PBEsol predicts that Mg₂CdZnO₄ [P3m1, No. 156] has a length of lattice vector a of 3.323 angstrom and a unit-cell edge length c of 10.75 angstrom.

In the lab, LiBa3N (P63/mmc) shows a = 8.182, c = 6.922 Å (powder X-ray diffraction). r²SCAN gives LiBa3N [P63/mmc] a length of lattice vector a of 8.269 angstrom and a unit-cell edge length c of 6.869 angstrom.

PBEsol gives PbSnSSe [R3m] a length of lattice vector a of 4.189 angstrom and a unit-cell edge length c of 20.52 angstrom.

PBE gives Sc₄InGa [P6̄m2, No. 187] a length of lattice vector a of 4.945 angstrom, a unit-cell edge length c of 6.203 angstrom, a D_calc of 4.606 g/cm3, an average nearest-neighbor distance of 2.920 angstrom and an average distance from Sc to its 11 nearest neighbors of 3.167 angstrom.